Benchmark for U2RuGa8 (P4/mmm)

Volume. Calculations give 18.56 Å³/atom with r2SCAN. Experiment gives 18.53 Å³/atom (diffraction).